Simulation summary

DFT (r2SCAN) run on Nb₃Ru₅B₂ (space group P4/mbm) finished: density = 10.08 g/cm^3, ΔE vs. competing phases = -52 meV atom⁻¹, cohesive energy = 6.83 eV per atom, density of states at the Fermi energy = 0.20 per eV per atom
Boltzmann equation in r²SCAN+rVV10 run on ordered Mg₀.₂₅Hg₀.₂₅Zn₀.₅Se (space group I-42m) finished: relative coherence contribution to the lattice thermal conductivity at 300 K (BTE, r2SCAN) = 4.28 %, highest-to-lowest directional ratio of lattice thermal conductivity κl at 300 K obtained by solving the BTE with r2SCAN force constants = 1.30, lattice contribution to the thermal conductivity along the least conducting axis at 300 K, calculated by solving the BTE with the r²SCAN functional = 2.05 W m-1 K-1, average frequency-normalised phonon linewidth at 300 K (Boltzmann transport, r2SCAN) = 2.27 %, Tr(κL)/3 at 300 K from DFT (r2SCAN) and the Boltzmann transport equation = 2.47 W m-1 K-1
hybrid DFT (HSE06) run on CaCu₂SiTeSe₃ (space group Cm) finished: calculated direct band gap = 2.33 eV
DFT (r2SCAN) run on Ta₄Tc (space group I4/m) finished: calculated energy band gap = 0.0 eV
DFT (r2SCAN) run on Sc₆WO₁₂ (space group R-3) (remark: without LO-TO splitting) finished: top zone-centre optical mode = 840 cm^-1
DFT (r2SCAN) run on LuMoC₂ (space group Pnma) finished: incompressibility = 214 GPa
hybrid DFT (HSE06) run on KClO4 (space group F-43m) finished: calculated direct band gap = 7.08 eV, density = 2.12 g/cm^3, ΔE vs. competing phases = 114 meV atom⁻¹; vs observed: density = 2.177 g/cm³ (cubic, 613 K, X-ray density, X-ray powder diffraction); KClO4 (Pnma): band gap = 6.0 eV (approximate value)
r²SCAN+rVV10 run on GaGe₂Sb (space group I-42d) finished: phonon mean free path at 50% cumulative lattice thermal conductivity at 300 K (BTE, r2SCAN) = 230.8 nm, four-phonon scattering fraction for heat-carrying modes at 300 K from the Boltzmann transport equation with r2SCAN = 9.0 %
DFT (r2SCAN) run on Nb₃Fe₂₀B₆ (space group Fm-3m) finished: atomic volume = 11 Å3/atom
DFT (r2SCAN) run on CuGeAsTe (space group R3m), (01-12) facet finished: γ_surf = 0.3 J m-2
linear response in r²SCAN run on MoZn3 (space group I4/mmm), spin-orbit: if heavy finished: EPC constant λ (r2SCAN, SOC-corrected where applicable) = 0.44
HISS run on Li₂ZnSnS₄ (space group Pc) finished: calculated HISS band gap = 3.87 eV, offset of the lowest direct gap above the band gap calculated with HISS = 0.00 eV; vs observed: band gap = 2.87 eV (powder, diffuse reflectance)